DFT results

| Compound | Space group | Case | measured | Theory | Remark | Result |
|---|---|---|---|---|---|---|
| LiScS2 | P-3m1 | - | - | DFT-HSE06 | - | theoretical smallest direct gap 3.491 eV |
| CsZnInBr₅Cl | P1 | - | - | revTPSS | doubtful: it includes the strain energy of another functional's geometry | formation energy -1.2 eV/atom |
| Sr₂MgAu | Amm2 | - | - | DFT-r2SCAN | - | density of states within about 0.2 eV of the Fermi level 0.677 states/eV per atom; mean Fermi velocity 4.274 10⁵ m/s; Drude plasma energy (mean over directions) 3.618 eV; resistivity times mean free path, ρλ (mean over directions) 21.33 10⁻¹⁶ Ω m² |
| trigonal elemental selenium | - | (112̄0) biaxial strain, ε = +1.6% | - | r2SCAN+rVV10 | - | energy relative to the unstrained cell 2.365 meV/atom; mean in-plane stress, positive in tension 0.916 GPa |
| SnBi₂Se₂Te₂ | R3m | - | - | rVV10 | - | volume 33 Å³/atom |
| TiSnS₄ | P222₁ | - | - | PET-MAD-S 1.6 (machine-learned potential) | - | bulk modulus 15 GPa |
| β-germanium(IV) nitride | - | under 10 GPa pressure | Ge3N4 (Fd-3m) at ambient pressure: highest zone-centre phonon 856 cm⁻¹ (powder, Raman spectroscopy) | r2SCAN+D3(BJ)-ATM | without LO-TO splitting | highest zone-center phonon frequency 976 cm-1 |
| full-Heusler Co₂MnGa | - | ε_[110] = +1.6%, uniaxial | Co2MnGa (Fm-3m): highest zone-centre phonon 260 cm⁻¹ (film, room-temperature infrared reflectance and transmittance) | DFT-HSE06 | doubtful; without LO-TO splitting | highest zone-center phonon frequency 255 cm-1 |
| Ge₅SSeTe₃ | Cm | (001)-plane biaxial strain: +2%, cell clamped out of plane | - | r2SCAN+SOC | - | energy relative to the unstrained cell 4.621 meV/atom; mean in-plane stress, positive in tension 1.355 GPa |
| PbGeTeO₆ | P312 | - | - | DFT-r2SCAN | - | lowest optical phonon at the zone centre (negative if imaginary) 77.63 cm⁻¹; mean electronic relative permittivity 4.066; long-wavelength refractive index (mean over directions) 2.016; birefringence (extraordinary less ordinary index) -0.017 |
| Sc₂InYN₄ | Cmmm | - | - | DFT (LDA) | doubtful | mean electronic relative permittivity 10.51; long-wavelength refractive index (mean over directions) 3.241 |
| CaRu₂GeAs | I4mm | - | - | DFT-PBEsol | - | volume 18 Å³/atom |
| TaWS₂Te₂ | P3m1 | - | - | r2SCAN+rVV10 | - | lowest optical phonon at the zone centre (negative if imaginary) 19.47 cm⁻¹ |
| TiSi₂C₃ | Imm2 | - | - | DFT-r2SCAN | doubtful | hole mass (harmonic mean over directions) 1.374 m_e |
| Mg₂HgPb | Fm3̄m | - | - | vdW-DF2 | - | formation energy 0.0 eV/atom |
| CaAl₂Se₄ | Cccm | - | - | PET-OMAD-S (machine-learned potential) | - | formation energy -1.2 eV/atom |
| TiCu2Al | Fm-3m | +3% uniaxial strain along [110] | unstrained TiCu2Al (Fm-3m): volume 13.66 Å³/atom (diffraction) | AM05 | - | volume 13 Å³/atom |
| Sc₂PAs | R3̄m | - | - | DFT-r2SCAN | - | volume 20 Å³/atom |
| TiPtSi | F4̄3m | (110) biaxial strain, ε = +1% | - | DFT-PBEsol | - | volume 17 Å³/atom |
| CrMnAl | I4mm | - | - | DFT-r2SCAN | without LO-TO splitting | highest zone-center phonon frequency 433 cm-1 |
| Hf₂ZrGeO₈ | I4̄ | - | - | DFT-PBEsol | - | static dielectric constant 24 |
| LaCuGa₂Al | Imm2 | - | - | DFT-HSE06 | - | theoretical band gap 0.0 eV |
| TiHg | P4/nmm | - | - | DFT-HSE06 | - | theoretical band gap 0.0 eV |
| BaScAgS₂Se | Cmcm | - | - | optB88-vdW | doubtful: it includes the strain energy of another functional's geometry | formation energy -1.6 eV/atom |
| GePb₃ | I4̄2d | - | - | DFT-PBEsol | - | formation energy 0.3 eV/atom |
| NiAsSe | Pmn21 | - | - | DFT-r2SCAN | - | density of states within about 0.2 eV of the Fermi level 0.549 states/eV per atom |
| MgCeCo₂P₂ | P3̄m1 | - | - | BEEF-vdW | - | density of states within about 0.2 eV of the Fermi level 1.563 states/eV per atom |
| CuAu-type copper indium disulfide | - | (100) biaxial strain, ε = +1% | unstrained CuInS2 (I-42d): volume 21.20 Å³/atom (diffraction) | DFT-r2SCAN | - | volume 21 Å³/atom |
| cubic BaMoO₃ | - | ε_[111] = -3%, uniaxial | - | DFT-PBEsol | - | volume 13 Å³/atom |
| PbN₃Cl | P2₁/m | - | - | DFT-PBEsol | - | theoretical band gap 2.8 eV |
| CaZrSb₂ | Cm | - | - | DFT-r2SCAN | - | lattice constant a 7.310 Å; lattice constant b 4.218 Å; lattice constant c 7.845 Å; density 5.413 g/cm³; mean distance to the nearest neighbour 2.998 Å; mean distance from Zr to its 6 nearest neighbours 2.950 Å |
| barium metatantalate | P4/mmm | - | - | SOGGA | - | volume 14 Å³/atom |